## MnBr2 [C2/m], at 3 GPa
WC results
maximum atom-resolved spin moment: 4.243 μ_B
experiment: MnBr2 (CdI2 type, P-3m1) at ambient pressure: ordered moment = 5 μB (for Mn)

## Cd2AsPTe6 [Cm, #8], +0.75% uniaxial strain along [010]
rev-vdW-DF2 results
volume per atom: 32.9 Å^3/atom

## ZnGaPS [R3m], -0.5% biaxial strain in the (0001) plane
r²SCAN results
volume per atom: 19.9 Å^3/atom

## MgZnO2 [P3m1], +0.5% biaxial strain in the (0001) plane
GW (G0W0@PBE) results
theoretical minimum direct band gap: 3.083 eV
experiment: MgZnO2 (alloy, P63mc): band gap = 4.5 eV (film)